When Al8PAs3Sb4 (C2) is calculated with GGA-PBEsol (remark: without LO-TO splitting), the highest zone-center phonon frequency is 391 cm⁻¹. When Y₂Sc₂Ge₂N (#139) is calculated with PET-OMAD-S (machine-learned potential) (remark: without LO-TO splitting), the highest zone-center phonon frequency is 527 cm⁻¹. When α-lithium iodate (-1% uniaxial strain along [0001]) is calculated with GGA-PBEsol (remark: without LO-TO splitting), the highest zone-center phonon frequency is 777 cm⁻¹. As measured, unstrained LiIO3 (P63) has a highest zone-centre phonon of 848 cm⁻¹ (single crystal, E1 polar mode, Raman). When Zr2PtNiGe2 (R3m) is calculated with MACE-MPA-0 (machine-learned potential) (remark: without LO-TO splitting), the highest zone-center phonon frequency is 233 cm⁻¹. When CO₂ (carbon dioxide) (#136) (at 2 GPa) is calculated with HSE06+D3 (remark: without LO-TO splitting), the highest zone-center phonon frequency is 2436 cm⁻¹. Experiment gives CO2 (alpha-CO2 (cubic), Pa-3) a highest zone-centre phonon of 2344 cm⁻¹ (film, 65 K, infrared transmission spectroscopy). When LiMgAsO₄ (#82) is calculated with HSE (remark: without LO-TO splitting), the highest zone-center phonon frequency is 854 cm⁻¹. When Ru₄Pt₂NiAl₇ (#12) is calculated with PET-OMat-S (machine-learned potential) (remark: without LO-TO splitting), the highest zone-center phonon frequency is 369 cm⁻¹. When Sr₂Cu₂HgO₂Se₂ (#139) is calculated with DFT-LDA (remark: without LO-TO splitting), the highest zone-center phonon frequency is 639 cm⁻¹. We ran PET-OMat-S (machine-learned potential) on AuCuZn₂ (#59) (-0.8% biaxial strain in the (001) plane) (remark: without LO-TO splitting) and found that its highest zone-center phonon frequency is 200 cm⁻¹. When CaInBr₆ (#225) is calculated with GGA-PBEsol (remark: without LO-TO splitting), the highest zone-center phonon frequency is 189 cm⁻¹. We ran MACE-MPA-0 (machine-learned potential) on Cr₃Fe₂Pt (#156) (remark: without LO-TO splitting) and found that its highest zone-center phonon frequency is 192 cm⁻¹. We ran r²SCAN on K₄Na₂PBi (#187) (remark: without LO-TO splitting) and found that its highest zone-center phonon frequency is 173 cm⁻¹.